Calculations on Ti2SiGeO8 (No. 119) with r²SCAN-L yield a CBM effective mass of 4.86 m₀.
With optB86b-vdW, we obtain for rhombohedral MoB2 an electronic density of states near the Fermi level (within about 0.2 eV) of 0.317 states/eV per atom.
Calculations on GaBP2 (No. 160) ((0001) biaxial strain, ε = +3%) with evGW@r²SCAN yield a calculated Eg^dir of 1.953 eV.
Calculations on Sr2Pb (No. 225) with DFT-LDA yield a directional harmonic mean hole mass ⟨1/mh*⟩⁻¹ of 0.417 m₀, a polycrystalline shear modulus in the Voigt-Reuss-Hill approximation of 16.27 GPa, a polycrystalline Young's modulus (Hill) of 40.90 GPa, a second-order elastic constant C11 of 55.44 GPa and a second-order elastic constant C12 of 14.34 GPa.
With mBEEF, we obtain for NaLiAl2Te4 (No. 82) an E_f of -0.85 eV atom⁻¹.
Calculations on LiScPtSn (No. 216) ((001) biaxial strain, ε = +3%) with TPSS yield a strain energy of 12.60 meV per atom and an average of the two in-plane principal stresses (tension taken as positive) of 4.038 GPa.
Calculations on GeSn2C3 (No. 156) with MACE-MPA-0 (machine-learned potential) yield a lowest q = 0 optical phonon frequency ν_opt (minus sign if imaginary) of 49.28 cm-1.
With optPBE-vdW, we obtain for TiVW2N4 (No. 25) (remark: doubtful: it includes the strain energy of another functional's geometry) an E_f of -0.89 eV atom⁻¹.
Calculations on SiO2 (P-3m1) with vdW-DF3-opt2 yield a cell volume per atom of 9.5 Å^3/atom. Measurements on SiO2 (P3221) find a volume of 12.57 Å³/atom (diffraction).
Calculations on InAlBAs3 (No. 31) with DFT (PBEsol) yield a calculated Eg^dir of 0.250 eV.
Calculations on Cu2HgIn2Se5 (Cm) with DFT (PBEsol) yield a cell volume per atom of 25.0 Å^3/atom.
With MACE-MPA-0 (machine-learned potential), we obtain for MoAu2Ag (No. 123) a cell volume per atom of 17.1 Å^3/atom.
Calculations on Li2CdSn (No. 216) with optB88-vdW yield an electronic density of states near the Fermi level (within about 0.2 eV) of 0.114 states/eV per atom.
Calculations on Zn5S2SeTe2 (No. 8) with DFT-LDA yield a CBM effective mass of 0.10 m₀.
With PET-OMat-S+D3(BJ) (machine-learned potential), we obtain for Sc2O2S (No. 164) (uniaxially strained by -4.5% along [0001]) a cell volume per atom of 13.2 Å^3/atom. In experiments on unstrained Sc2O2S (P63/mmc), the volume is 13.43 Å³/atom (diffraction).
With hybrid DFT (HSE06), we obtain for IrGe2 (Pnnm) a cell volume per atom of 17.0 Å^3/atom.
Calculations on AlB2-type TiB2 (No. 191) (uniaxially strained by -0.75% along [11-20]) with DFT (PBEsol) yield a lowest q = 0 optical phonon frequency ν_opt (minus sign if imaginary) of 524.1 cm-1.
With rSCAN, we obtain for Cd3Al3Sb2AsSe3 (No. 8) a CBM effective mass of 0.12 m₀.
With DFT (r2SCAN), we obtain for V4ZnCuC2 (No. 187) (remark: doubtful: the average over energy may be far from the value at the Fermi level itself, and can even change the other way) an electronic density of states near the Fermi level (within about 0.2 eV) of 0.711 states/eV per atom.
Calculations on Ta4CN (No. 12) with HISS yield a calculated band gap of 0.00 eV.
Calculations on Cs2KCuF6 double perovskite ((111) biaxial strain, ε = -0.8%) with HSE12 (remark: without LO-TO splitting) yield a highest Γ-point phonon frequency of 511 cm-1.
Calculations on Sn2Hg2SeTe3 (R3m) with DFT-LDA (remark: doubtful: it includes the strain energy of another functional's geometry) yield an E_f of -0.24 eV atom⁻¹.
With Stillinger-Weber (force field), we obtain for CdHgS2 (No. 160) (under an applied pressure of 6 GPa) a cell volume per atom of 23.0 Å^3/atom.
With HISS, we obtain for Ti2Ag (No. 139) (remark: without LO-TO splitting) a highest Γ-point phonon frequency of 313 cm-1.